First-principles data

1. CePd2Sn3 [Pbcm]: DFT (r2SCAN) (remark: the magnetic order is undecided) largest local moment 1.04 μB, magnetization 0.00 T, abs(P(E_F)) 0.00 %, energetic preference for ferromagnetism over the lowest-lying alternative ordering -1 meV per magnetic atom
2. ZrMoN2 [P4/mmm]: DFT (r2SCAN) largest local moment 1.07 μB, magnetization 0.00 T, abs(P(E_F)) 0.00 %, energetic preference for ferromagnetism over the lowest-lying alternative ordering -101 meV per magnetic atom
3. MoMn3B4 [Pm]: DFT (r2SCAN) largest local moment 2.60 μB, magnetization 1.17 T, abs(P(E_F)) 11 %, energetic preference for ferromagnetism over the lowest-lying alternative ordering 79 meV per magnetic atom
4. Fe2WO6 [Pbcn]: r2SCAN+U largest local moment 3.96 μB, magnetization 0.00 T, energetic preference for ferromagnetism over the lowest-lying alternative ordering -97 meV per magnetic atom
5. TiV2 [P6/mmm]: DFT (r2SCAN) (remark: the magnetic order is undecided) largest local moment 0.45 μB, magnetization 0.15 T, abs(P(E_F)) 16 %, energetic preference for ferromagnetism over the lowest-lying alternative ordering 2.6 meV per magnetic atom
6. MgCr2S4 [Fd-3m]: r2SCAN+rVV10 largest local moment 2.79 μB, magnetization 0.54 T, energetic preference for ferromagnetism over the lowest-lying alternative ordering 9 meV per magnetic atom
7. Fe7Al12 [P-1]: DFT (r2SCAN) largest local moment 2.40 μB, magnetization 0.00 T, abs(P(E_F)) 0.00 %, energetic preference for ferromagnetism over the lowest-lying alternative ordering -7 meV per magnetic atom
8. BaFeO3 [P4/mbm]: DFT (r2SCAN) largest local moment 3.16 μB, magnetization 0.75 T, abs(P(E_F)) 100 %, energetic preference for ferromagnetism over the lowest-lying alternative ordering 14 meV per magnetic atom; vs experimental value: BaFeO3 (cubic perovskite, Pm-3m): saturation moment per atom = 0.7 μB (powder, in a saturating field, magnetisation)
9. In3VO6 [Ia-3]: r2SCAN+U largest local moment 1.59 μB, magnetization 0.00 T, energetic preference for ferromagnetism over the lowest-lying alternative ordering -2 meV per magnetic atom
10. BiCoO3 [Pnma]: r2SCAN+U largest local moment 2.90 μB, magnetization 0.00 T, energetic preference for ferromagnetism over the lowest-lying alternative ordering -40 meV per magnetic atom; vs experimental value: BiCoO3 (tetragonal, P4mm): ordered moment = 3.24 μB (for Co)
11. MnIr2Ga4 [R-3m]: DFT (r2SCAN) (remark: the magnetic order is undecided) largest local moment 3.64 μB, magnetization 0.38 T, abs(P(E_F)) 28 %, energetic preference for ferromagnetism over the lowest-lying alternative ordering 6 meV per magnetic atom
12. RbCr3O8 [C2/m]: hybrid DFT (HSE06) largest local moment 2.37 μB, magnetization 0.00 T, energetic preference for ferromagnetism over the lowest-lying alternative ordering -7 meV per magnetic atom
13. Al2IrO6 [P42/mnm]: DFT (r2SCAN) largest local moment 0.35 μB, magnetization 0.00 T, abs(P(E_F)) 0.00 %, energetic preference for ferromagnetism over the lowest-lying alternative ordering -14 meV per magnetic atom
14. perovskite MnVO3: r2SCAN+U largest local moment 4.14 μB, magnetization 0.00 T, energetic preference for ferromagnetism over the lowest-lying alternative ordering -10 meV per magnetic atom
15. FeCo4Ga [P3m1]: DFT (r2SCAN) largest local moment 3.00 μB, magnetization 1.67 T, abs(P(E_F)) 58 %, energetic preference for ferromagnetism over the lowest-lying alternative ordering 82.7 meV per magnetic atom
16. wurtzite MnO [P63mc]: r2SCAN+U largest local moment 4.01 μB, magnetization 0.00 T, energetic preference for ferromagnetism over the lowest-lying alternative ordering -139 meV per magnetic atom; vs experimental value: MnO (Fm-3m): ordered moment = 4.79 μB (for Mn)